Computed values

[PBEsol] CuAl7 in C2/m, Cu_Al⁰ (site 2 of 4), simulation box of 24 atoms: electronic DOS in a window of about ±0.4 eV centered on the Fermi energy = 0.395 states/eV per atom
[PBEsol] Co2GeSi in P21, (001) surface, 4.5 Å film: E_surf = 2.15 J/m2
[PBEsol] GeBi2Te4, neutral Ge vacancy in a sheet, under +1% of biaxial strain in its plane, 28-atom cell: out-of-plane distance between the outermost atoms = 10.71 Å, average outward displacement of the defect's nearest neighbors = -0.089 Å, largest host-atom relaxation distance = 0.352 Å
[PBE] NiFe, (110)-oriented film, film thickness ~9 Å, {100}-oriented with respect to the parent cubic axes: electronic DOS in a window of about ±0.2 eV centered on the Fermi energy = 0.890 states/eV per atom, spin polarisation near the Fermi level = -51.79 %, maximum local spin moment = 2.886 Bohr magnetons
[MS2] wurtzite AlN in P63mc, (10-10) surface, 5.4 Å film (remark: doubtful: it includes the strain energy of another functional's geometry): E_surf = 2.14 J/m2
[PBEsol] In2Sn, (001)-oriented film, approximately 7 Å in thickness, {110}-oriented in the parent tetragonal frame, magnesium in place of the outermost indium: average nearest-neighbor distance ⟨dNN⟩ = 3.075 Å, out-of-plane distance between the outermost atoms = 4.343 Å, distance from a substituted site to the nearest host atom in the film = 3.075 Å
[PBE] HfZrO4 in P-4m2, N substituting for O (next to 2 Zr), 1 in 16 (remark: doubtful): maximum local spin moment = 0.430 Bohr magnetons
[PW91] SnCu, (10-10)-oriented film, roughly 7 angstroms thick (remark: doubtful): electronic DOS in a window of about ±0.2 eV centered on the Fermi energy = 0.479 states/eV per atom
[PBE] Rb2GeSe3 in C2/m, I_Se (site 1 of 3), with 16.7% iodine (remark: doubtful): net spin magnetisation per cell = 0.447 Bohr magnetons, maximum local spin moment = 0.085 Bohr magnetons
[PET-OMat-S (machine-learned potential)] TaWMo2Se8 in Pmm2, V_Se⁰ (next to 2 Mo and 1 Ta), supercell size: 24 atoms, reference: pure elements (remark: doubtful: it includes the strain energy of another functional's geometry): formation enthalpy = 2.75 eV
[PBE] covellite CuS in P63/mmc: electronic DOS in a window of about ±0.4 eV centered on the Fermi energy = 0.330 states/eV per atom
[PW91] ordered Zr0.5Hf0.5N in P4/mmm: electronic DOS in a window of about ±0.2 eV centered on the Fermi energy = 0.301 states/eV per atom, mean Fermi speed = 10.44 10⁵ m/s
[MACE-MPA-0 (machine-learned potential)] GeSi11 in P3m1, Ge_i⁰, Si-rich environment, 36 atoms per supercell: formation enthalpy = 3.07 eV
[PBEsol] Fe2As in P4/nmm: net spin moment = 1.05 μB per atom
[PBE+D4] (0001) dhcp Cu surface, 10.5 Å slab: electronic DOS in a window of about ±0.2 eV centered on the Fermi energy = 0.336 states/eV per atom
[HSE06@PBE] ordered Mg0.5Zn0.5Br2 in C2/m, two-dimensional (2D) nanosheet, 2L: calculated lowest direct bandgap = 4.749 eV
[LDA] (11-20) InAlNSb surface in R3m, 3.8 Å slab: ionization potential = 5.46 eV
[r2SCAN] ordered Ge0.5Si0.5O2 in Pmmm, Fe_Ge (site 1 of 2), with 25% iron: net spin magnetisation per cell = 2 Bohr magnetons, maximum local spin moment = 1.683 Bohr magnetons
[r2SCAN] TaMoCo6 in P-6m2, Ni substituting for Co (site 2 of 2), 1 in 18: electronic DOS in a window of about ±0.4 eV centered on the Fermi energy = 0.629 states/eV per atom, spin polarisation near the Fermi level = -12.17 %, net spin magnetisation per cell = 7.902 Bohr magnetons, maximum local spin moment = 0.778 Bohr magnetons
[GFN1-xTB (tight binding)] TiSi5C6 in P3m1, H_i⁰, simulation box of 48 atoms: calculated maximum gap around the Fermi energy = 0.390 eV, calculated energy separation between the highest filled and lowest empty states = 0.000 eV
[PBE] (11-20) Sc2V surface in P-6m2, 4.7 Å slab (remark: doubtful: it includes the strain energy of another functional's geometry): E_surf = 1.49 J/m2
[r2SCAN] (100) Ag2PdO2 surface in Immm, 9.2 Å slab: work function Φ = 4.86 eV
[PBE] (110) rock-salt ZrN surface in Fm-3m, 6.5 Å slab: work function Φ = 2.99 eV; vs measured: ZrN (Fm-3m): work function = 3.9 eV
[PBE+D3(BJ)] Sn3PbO4, neutral Sn vacancy (site 1 of 2) in a sheet, 32-atom cell: net spin magnetisation per cell = 2 Bohr magnetons, maximum local spin moment = 0.433 Bohr magnetons
[RPBE] HfSe2 in P2_1/c: calculated lowest direct bandgap = 0.950 eV; vs measured: HfSe2 (1T, P-3m1): smallest direct gap = 2.02 eV (reflectivity)
[PBEsol] ordered W0.5Mo0.5Te1.5Se0.5, two-dimensional (2D) nanosheet: average nearest-neighbor distance ⟨dNN⟩ = 2.634 Å, out-of-plane distance between the outermost atoms = 3.929 Å, a = 3.362 Å, unit-cell edge length b = 6.238 Å, average distance d_avg from Te to the 3 nearest atoms = 2.766 Å, average distance d_avg from Se to the 3 nearest atoms = 2.509 Å
[PBE+D3(BJ)] NbNBr in P3m1: a = 3.278 Å, unit cell dimension c = 22.09 Å, theoretical density = 6.037 g/cc, average nearest-neighbor distance ⟨dNN⟩ = 2.252 Å, average distance d_avg from Nb to the 3 nearest atoms = 2.196 Å
[PW91] WReO6 in P4/mmm, V_Re⁰, simulation box of 32 atoms (remark: doubtful): electronic DOS in a window of about ±0.4 eV centered on the Fermi energy = 0.441 states/eV per atom
[rev-vdW-DF2] (11-20) WC-type NbN surface, 4.4 Å slab (remark: doubtful: it includes the strain energy of another functional's geometry): E_surf = 3.34 J/m2
[MACE-MPA-0 (machine-learned potential)] SnGe in Pmma, (001) surface, 12.3 Å film, hydrogen-capped: excess energy per unit surface area vs. the bulk and free H2 molecules = 0.708 J/m2
[HSE06] ordered AlP0.5Sb0.5 in R3m: calculated lowest direct bandgap = 1.132 eV
[rigid-ion Morse (force field)] alpha-quartz GeO2 in P3221, (0001) surface, 9.6 Å film: E_surf = 1.22 J/m2